compound	space group	system	functional	result	measured
Y4Cu2MnFeO10	Pm	-	r²SCAN+U	rigidity modulus 45 GPa; E-modulus 121 GPa	-
Rh(NO2)3	P63	-	r²SCAN	total magnetic moment per atom 0.00 μB/atom	-
PdTe	No. 14	-	r²SCAN+rVV10	E_form -0.36 eV/atom	PdTe (P63/mmc): formation enthalpy = -9 kcal/mol, or -0.195 eV/atom (298 K)
AgH₂F₃	No. 15	-	r²SCAN	cell volume per atom 10.2 Å3/atom	-
Nb₁₅Al₃Sn₂	No. 115	-	r²SCAN	theoretical electronic band gap 0.00 eV	-
LiGaGeSiN4	Pc	(010) surface	r²SCAN	E_surf 1.98 J/m2	-
SrScAlTiO₆	No. 4	-	HSE	theoretical electronic band gap 4.87 eV	-
BaMnCrO₆	No. 14	-	r²SCAN+U	total magnetic moment per atom 0.00 μB/atom	-
LiFeO₂	No. 92	-	r²SCAN+U	cell volume per atom 11.5 Å3/atom	-
Li₂Mn₂GeO₅	No. 36	-	HSE	theoretical electronic band gap 2.17 eV	-
Zn₂S₃	No. 33	-	r²SCAN+rVV10	cell volume per atom 19.7 Å3/atom	-
Co₄Ni₃B₃(101̄0) slab	No. 186	-	r²SCAN	work function 4.78 eV	-
Ag2PtMoTe6	P21/c	-	r²SCAN+rVV10	E_form -0.20 eV/atom	-
CaLa3Mg5	P4/nmm	-	r²SCAN	cell volume per atom 30.4 Å3/atom	-
AgRuS₃	No. 29	-	r²SCAN+rVV10	density 5.98 g/cm^3; formation energy with respect to competing phases 161 meV/atom; cohesion energy 4.14 eV/atom; density of states at the Fermi level 0.47 per eV per atom	-
TiMn₄Co₈Si₃	No. 221	-	r²SCAN	E_form -0.44 eV/atom	-
Cu₃O₄	No. 14	-	r²SCAN+U	bulk modulus K 102 GPa	-
Ba₄Lu₂O₄(O₂)₃	No. 2	-	r²SCAN	theoretical smallest direct gap 3.65 eV	-
Ca₂ZrO₄	No. 65	without spin polarization	r²SCAN	density 3.66 g/cm^3; cohesion energy 6.44 eV/atom	-
ordered Ga₀.₅Al₁.₅O₃	No. 8	-	r²SCAN	total magnetic moment per atom 0.00 μB/atom	-
TiO₂-II	No. 60	-	r²SCAN	cell volume per atom 10.2 Å3/atom	TiO2 (P42/mnm): volume = 10.41 Å³/atom (diffraction)
Nb2Mn	I4/mcm	-	r²SCAN	density 8.15 g/cm^3; formation energy with respect to competing phases 136 meV/atom; cohesion energy 5.25 eV/atom; density of states at the Fermi level 1.07 per eV per atom	-
ordered Ba₀.₅Ca₀.₅S	No. 85	-	r²SCAN	E_form -2.35 eV/atom	-
Al₃MoO₆	No. 206	double counting: following, bands: r2scan, kelvin: 600	r²SCAN+DMFT at 600 K, paramagnetic	DMFT band gap in the paramagnetic phase 2.7 eV; largest screened local moment along one axis from paramagnetic DMFT 2.82 μB; largest equal-time local moment ⟨m_z²⟩^(1/2) from dynamical mean-field theory (DMFT) 2.97 μB	-
CuInO(AsO₄)	No. 58	-	r²SCAN+rVV10	largest atom-resolved magnetic moment 0.66 μB; saturation magnetisation μ_0M_s 0.00 T; energy by which FM order is favored over the best competing order -29 meV per magnetic atom	-
Sc₂Au₄ZnAl(112̄1) slab	No. 164	-	r²SCAN	work function 4.16 eV	-
Cs₂CdGe₄(011) slab	No. 70	-	r²SCAN	E_surf 0.12 J/m2	-
CrSnF₇	No. 74	-	r²SCAN+U+rVV10	largest atom-resolved magnetic moment 2.40 μB; saturation magnetisation μ_0M_s 0.00 T; energy by which FM order is favored over the best competing order -4 meV per magnetic atom	-
ZrTa₂C₂	No. 70	-	r²SCAN	E_form -0.73 eV/atom	-
GaCr₂VN₂	No. 187	-	r²SCAN	total magnetic moment per atom 0.00 μB/atom	-
Pb₇SnTe₈	No. 225	-	r²SCAN+rVV10	bulk modulus K 45 GPa	-
CdIn₂SnAs₄	No. 82	-	r²SCAN+rVV10	E_form -0.26 eV/atom	-